DFT results

SnCaS3 in Pnma was studied in PBEsol+D3(BJ) (remark: doubtful: it includes the strain energy of another functional's geometry), where its heat of formation equals -1.2 eV/atom. GaCuSeS in Cc was studied in LDA, where its longitudinal sound velocity v_l (polycrystalline) equals 4.992 km s⁻¹, its aggregate shear-wave velocity V_S equals 2.527 km s⁻¹ and its Debye temperature Θ_D from the average sound velocity equals 313.2 K. Pd5ScS in P4/mmm was studied in HSE (remark: doubtful: the average over energy may be far from the value at the Fermi level itself, and can even change the other way), where its DOS near E_F (about ±0.2 eV) equals 0.345 states/eV per atom. Within LDA, InS in R-3m is found to have a volume per atom of 25 Å^3/atom. Experimentally, InS (Pnnm) has a volume of 23.29 Å³/atom (diffraction). Ti3Cu4Si2 in P-62m was studied in r²SCAN, where its DOS near E_F (about ±0.2 eV) equals 0.433 states/eV per atom. Within r²SCAN, AuPdSrSi2 in I-4m2 is found to have a cell parameter a of 4.375 Å, a c-axis lattice parameter of 9.985 Å, a theoretical density of 7.771 g/cm3, a mean nearest-neighbour (NN) spacing of 2.648 Å, a shortest Pd nearest-neighbour distance of 2.536 Å and a distance from Pd to its farthest first-shell neighbor of 2.536 Å. Al2In2N3P in Cm was studied in HSE, where its computed electronic band gap equals 0.6 eV. Al2InP2Sb in Cm was studied in PET-OMat-S (machine-learned potential), where its polycrystalline shear modulus in the Voigt-Reuss-Hill approximation equals 33.91 GPa, its Young's modulus E in the Hill approximation equals 85.95 GPa, its ν_VRH equals 0.267, its estimated Vickers hardness (empirical correlation) equals 5.121 GPa, its longitudinal sound velocity v_l (polycrystalline) equals 5.266 km s⁻¹ and its aggregate shear-wave velocity V_S equals 2.968 km s⁻¹. Within GGA-PBEsol, Sn4PtIr in P4/mmm (+0.8% biaxial strain in the (001) plane) (remark: without LO-TO splitting) is found to have a top zone-centre optical mode of 190 cm⁻¹. Within SevenNet-l3i5 (machine-learned potential), LaHg3Al in I4mm (-1% biaxial strain in the (001) plane) is found to have a strain energy per atom of 0.764 meV/atom and an average of the two in-plane principal stresses (tension taken as positive) of -0.503 GPa. Within r²SCAN, Au2ThRb2Te4 in C2/m (remark: doubtful) is found to have a direction-averaged optical dielectric constant of 6.566 and a long-wavelength index of refraction (isotropic average) of 2.562. NbZrPb2O6 in R3m was studied in r2SCAN+rVV10, where its DOS near E_F (about ±0.2 eV) equals 0.405 states/eV per atom. Within HSE, AuLiH2 in R-3m (-3% uniaxial strain along [11-20]) is found to have a computed lowest direct band-gap energy E_dir of 1.093 eV, a strain energy per atom of 1.523 meV/atom and an applied uniaxial stress (σ > 0 for tension) of -1.569 GPa. Within r²SCAN, Zn4SSe2Te in I-42m (-3% uniaxial strain along [001]) is found to have a cell parameter a of 5.776 Å, a c-axis lattice parameter of 11.05 Å, a theoretical density of 5.217 g/cm3, a mean nearest-neighbour (NN) spacing of 2.406 Å, a shortest Te nearest-neighbour distance of 2.608 Å and a distance from Te to its farthest first-shell neighbor of 2.608 Å. Within HSE, ScGdO3 in Pnma (+3% uniaxial strain along [100]) is found to have a largest atomic spin magnetic moment of 6.931 μB, a strain energy per atom of 8.509 meV/atom and an applied uniaxial stress (σ > 0 for tension) of 7.283 GPa. IrCoBaAs2 in F222 was studied in WC, where its computed electronic band gap equals 0.0 eV.